r2SCAN run on orthorhombic Sr3Cu2Si3 (Cmcm) finished: volume per atom = 23.8 Å^3/atom
r2SCAN run on tetragonal Mo4N3 (I4/mmm), (110) surface (remark: perhaps lowered by a distortion) finished: surface energy γ = 1.43 J m-2
HSE06 run on SrCuF4 (I4/mcm) finished: highest zone-centre vibrational wavenumber from HSE06, excluding the LO shift = 493 1/cm, HSE06 IIR of the most intense line = 307 km/mol per formula unit, volume-normalized sum of all IR mode intensities calculated with HSE06 = 13.96 km/mol per Å³, relative contribution of the most intense peak to the total infrared intensity at the HSE06 level = 26 %, HSE06 frequency of the most intense IR mode = 455 1/cm
AMSET without the carriers' screening of phonons (r2SCAN's bands fitted to HSE06's, with spin-orbit coupling) run on CaSnI4 (C2/m) finished: AMSET thermopower at n = 10¹⁹ cm⁻³ and T = 900 K = -425 uV/K, 1/τ_POP (electrons, pure crystal, 900 K) = 798.7 per ps, Fröhlich scattering fraction for electrons in the impurity-free crystal at 900 K = 89 %, n-type electrical conductivity from AMSET at a carrier density of 10¹⁹ cm⁻³ and T = 900 K = 4 S/cm
the bands' velocities (r2SCAN, with PBEsol's spin-orbit correction) run on orthorhombic Ta2NbC3 (Immm) finished: ħω_p (r²SCAN) = 7.45 eV
Boltzmann equation in r2SCAN+U run on ScWO4 (Cmmm) (remark: without scattering by spins) finished: ratio of maximum to minimum directional lattice thermal conductivity at 300 K from the Boltzmann transport equation with r2SCAN+U = 2.26, lattice thermal conductivity along the least conductive direction at 300 K (BTE, r2SCAN+U) = 14.11 W/m-K, average lattice thermal conductivity at 300 K from the Boltzmann transport equation with r2SCAN+U = 20.72 W/m-K, r2SCAN+U direction-averaged lattice thermal conductivity κL for 20 nm grains at 300 K = 8.09 W/m-K
r2SCAN run on tetragonal Ag2AlBS4 (I-4) finished: calculated band gap = 2.56 eV
r2SCAN run on orthorhombic SrHgAl (Imm2) finished: bulk modulus = 47 GPa
r2SCAN run on triclinic Sc4Al4O11 (P1) finished: κL along a at 300 K (BTE, r2SCAN) = 9.73 W/m-K, κph(300 K) parallel to b from the Peierls–Boltzmann equation at the r²SCAN level = 9.31 W/m-K, r2SCAN BTE lattice thermal conductivity along c at 300 K = 8.81 W/m-K, thermal-conductivity-weighted median phonon mean free path at 300 K from r2SCAN BTE calculations = 49.4 nm, average lattice thermal conductivity κL at 300 K without isotope scattering (Boltzmann transport equation, r2SCAN) = 9.28 W/m-K, 4ph scattering rate Γ_4ph normalised by the total rate for heat-carrying modes at 300 K (BTE with r2SCAN force constants) = 5.9 %
Boltzmann equation in the hybrid HSE06, with Al's mass set to 37.4 run on CuPt-ordered Ga0.5Al0.5As, temperature: 300, mass of: Al, mass: 37.4 finished: average lattice thermal conductivity at 300 K from the Boltzmann transport equation (HSE06, mass of one element changed) = 43.14 W/m-K, largest eigenvalue of the κl tensor at 300 K (Peierls–Boltzmann equation, HSE06, mass of one species rescaled) = 45.31 W/m-K, phonon thermal conductivity κph in the lowest-κ direction at 300 K, from the Boltzmann equation with the HSE06 hybrid functional and a modified mass for one element = 38.81 W/m-K, κL,max/κL,min at 300 K (HSE06 phonon BTE, mass of one element altered) = 1.17, average isotopically pure lattice thermal conductivity at 300 K (BTE, HSE06, atomic mass of one element changed) = 43.85 W/m-K, HSE06-BTE average phonon linewidth normalized by frequency at 300 K with mass substitution on one element = 0.35 %
r2SCAN+DMFT at 600 K with J = 1.3 eV and a fixed double counting, paramagnetic, with an assumed rate for phonons run on rhombohedral Y2Fe3Al (R-3m), j: 1.3, double counting: fixed, bands: r2scan, kelvin: 600 finished: paramagnetic-state electrical resistivity at 600 K from dynamical mean-field theory = 133 micro-ohm cm, Seebeck coefficient S of the paramagnetic phase at T = 600 K from DMFT = 5 uV/K
r2SCAN run on orthorhombic Hg3SeS2 (Imm2) finished: formation energy from the elements = -0.22 eV per atom
PBEsol run on rhombohedral ZnAlPS (R3m), (01-18) surface finished: surface energy γ = 0.79 J m-2
r2SCAN run on cubic Ag3Sb (Fm-3m) finished: formation energy from the elements = 0.11 eV per atom [experiment: Ag3Sb (Pmm2): formation enthalpy -0.5199 kJ/mol (powder, EMF)]
Boltzmann equation in r2SCAN+rVV10 run on tetragonal Ag2CdSnTe4 (I-42m) finished: fractional contribution of intermode tunnelling to κph at T = 300 K from the phonon Boltzmann equation in r2SCAN = 10.25 %, κL,max/κL,min at 300 K (r2SCAN, BTE) = 1.20, smallest eigenvalue of the κL tensor at 300 K (r2SCAN-BTE) = 0.82 W/m-K, average frequency-normalised phonon linewidth at 300 K (Boltzmann transport, r2SCAN) = 5.14 %, mean phonon thermal conductivity κph at 300 K calculated using r2SCAN with van der Waals corrections = 0.927 W/m-K
r2SCAN run on K2CdSiO4 (Pca21) finished: calculated band gap = 3.33 eV
r2SCAN run on NbGeH (P-6m2) finished: net magnetization = 0.00 μB/atom
r2SCAN run on trigonal BaSb2O6 (P-31m), (0001) surface (remark: may be polar) finished: surface energy γ = 2.11 J m-2
r2SCAN run on monoclinic Ba(BF4)2 (C2/m), treated as non-magnetic finished: volume per atom = 12.6 Å^3/atom [experiment: Ba(BF4)2 (C2/m): volume 12.61 Å³/atom (200 K, diffraction)]
HSE06 run on trigonal MgZn2As2 (P-3m1) finished: calculated minimum direct band gap = 1.60 eV, calculated Eg^SOC = 0.59 eV
G0W0 from r2SCAN, before the exciton run on TeO2 (P212121) finished: calculated G0W0 band gap without excitonic effects = 4.73 eV
r2SCAN run on spinel MnCr2S4 (Fd-3m) finished: max. atomic moment = 4.15 μB, magnetic polarization J = 0.54 T, energy advantage of parallel spin alignment over the best alternative arrangement = -6 meV per magnetic atom [experiment: ordered moment 4.7 μB (powder, for Mn, 4.2 K, neutron diffraction), saturation moment per atom 0.171 μB (spinel, canted Yafet-Kittel spin structure)]
r2SCAN run on CaCu5-type LaCu5, (0001) surface finished: surface energy γ = 1.35 J m-2
r2SCAN+U+rVV10 run on tetragonal VMoO5 (P4/n) (remark: without scattering by spins) finished: κL along a at 300 K (BTE, r2SCAN+U) = 7.14 W/m-K, κ_lat,b (300 K, BTE, r²SCAN+U) = 7.14 W/m-K, lattice thermal conductivity along the c axis at 300 K (BTE, r2SCAN+U) = 2.93 W/m-K, directionally averaged isotopically pure lattice thermal conductivity κ_lat at 300 K from the Boltzmann transport equation with r²SCAN+U = 5.79 W/m-K, lattice thermal conductivity along the most conductive direction at 300 K (BTE, r2SCAN+U) = 7.14 W/m-K